First-principles data

TaHfSi [P3212] by PET-OMat-S (machine-learned potential) → formation energy -0.30 eV/atom
ZrHf₃N₂ [Amm2], -2% biaxial strain in the (001) plane by PBE (remark: doubtful) → energy relative to the unstrained cell 17.47 meV/atom
NaLiCu2Se2 [Immm], -1% biaxial strain in the (001) plane by PBEsol → volume 24.7 Å³/atom
SnGeSe₂ [Pmc2₁] by rev-vdW-DF2 → hole mass (harmonic mean over directions) 0.356 m_e
RuSi₂ [I4/mmm] by AM05 → density of states within about 0.2 eV of the Fermi level 0.628 states/eV per atom, mean Fermi velocity 4.827 10⁵ m/s
Sn₃Si₂GeO₁₂ [P2], at 2.5 GPa by HSE06@PBE → calculated band gap 3.71 eV
SnPbCa₂F₈ [P4mm] by SevenNet-l3i5+D3(BJ) (machine-learned potential) (remark: without LO-TO splitting) → highest zone-center phonon 442 cm-1
lithium selenate [Cmcm], on the lattice of Li2SO4 by PBEsol → mean distance to the nearest neighbour 1.723 Å, mean distance from the Se site to its 4 nearest neighbours 1.655 Å
theta-aluminum oxide, +2% uniaxial strain along [001], other dimensions held by PBE → hole mass (harmonic mean over directions) 4.375 m_e, energy relative to the unstrained cell 4.294 meV/atom, uniaxial stress, positive in tension 7.026 GPa
willemite-II silicon nitride, +3.38% shear strain between [001] and [110] by PBE → energy relative to the unstrained cell 7.312 meV/atom, shear stress 7.088 GPa
WPO5 [Pnma], +2% uniaxial strain along [010], other dimensions held by PBEsol → mean distance to the nearest neighbour 1.632 Å, shortest distance from O to its first shell of neighbours 1.528 Å, longest distance from O to its first shell of neighbours 1.871 Å
PrMnGa3 [P4/mmm] by PBE → formation energy -0.38 eV/atom
w-BN [P63mc] by MACE-MPA-0 (machine-learned potential) → bulk modulus 401 GPa [expt.: bulk modulus 400 GPa (wurtzite, 300 K)]
LiAlCo4Se8 [F-43m] by PET-OMat-S (machine-learned potential) (remark: without LO-TO splitting) → highest zone-center phonon 326 cm-1
Al₄Ga₄P₃As₅ [Pm] by PBEsol → lattice constant a 6.822 Å, lattice constant b 3.941 Å, lattice constant c 12.96 Å, density 4.071 g/cm³, mean distance to the nearest neighbour 2.397 Å, β of the conventional cell 90.00 °
ZnCdF₄, 2D sheet, +2.4% uniaxial strain along a shortest lattice vector by HSE06@PBE → calculated band gap 6.28 eV
MgCoO2 [P3m1] by rigid-ion Morse (force field) (remark: not the ground state) → elastic constant C44 40.00 GPa, Poisson's ratio (Hill average) 0.377, longitudinal speed of sound in a polycrystal 6.327 km/s, transverse speed of sound in a polycrystal 2.810 km/s, elastic Debye temperature 412.1 K
Cd₃Mg₅S₈ [P-4] by PBEsol → formation energy -1.12 eV/atom
Ga₂La [P6/mmm] by PBE → lowest optical phonon at the zone centre (negative if imaginary) 34.06 cm⁻¹
CoRu₄ [R-3m] by PBEsol (remark: doubtful: it includes the strain energy of another functional's geometry) → formation energy 0.19 eV/atom
nickel thiophosphate [C2/m], -1% biaxial strain in the (001) plane by PBE+D3(BJ) → lattice constant a 5.691 Å, lattice constant b 9.861 Å, lattice constant c 6.466 Å, density 3.555 g/cm³, mean distance to the nearest neighbour 2.105 Å, shortest distance from Ni to its first shell of neighbours 2.394 Å [expt.: NiPS3 (C2/m): a = 5.812 Å (on the paper's own axes)]
In₂TeS [R-3m] by PET-MAD-S 1.6 (machine-learned potential) → bulk modulus 49 GPa
hexagonal close-packed magnesium metal, started as hcp by TPSS (remark: doubtful) → mean Fermi velocity 8.881 10⁵ m/s
K2Co4Zn2O7 [P42/mnm] by PBE+U → formation energy -1.46 eV/atom
RuNi [P3m1] by PBE → lattice constant a 2.634 Å, lattice constant c 12.55 Å, density 10.56 g/cm³, mean distance to the nearest neighbour 2.565 Å, shortest distance from Ru to another atom 2.559 Å
Cd2SnGeAs4 [P1] by r²SCAN → formation energy -0.11 eV/atom
YMnBi2 [I4/mmm], +3% biaxial strain in the (100) plane by MACE-MPA-0 (machine-learned potential) → energy relative to the unstrained cell 10.56 meV/atom, mean in-plane stress, positive in tension 2.096 GPa
Ni₂MgO₃ [P-3m1], -2% biaxial strain in the (0001) plane by PET-OMat-S (machine-learned potential) → energy relative to the unstrained cell 8.213 meV/atom, mean in-plane stress, positive in tension -7.104 GPa
In₄Te₂SeS [P3m1], P3m1 order with 25% unlike pairs by PBE+D3(BJ) → lattice constant a 4.153 Å, lattice constant c 16.80 Å, density 5.464 g/cm³, mean distance to the nearest neighbour 2.728 Å
AlB₇N₈ [Pmm2], at 2 GPa by GFN1-xTB (tight binding) → volume 9.3 Å³/atom
antifluorite lithium telluride [Fm-3m], -4.5% uniaxial strain along [001], other dimensions held by PBEsol → calculated band gap 2.02 eV
CdPbS₂ [R3m], at 2 GPa by PW91 → electron effective mass 0.69 m_e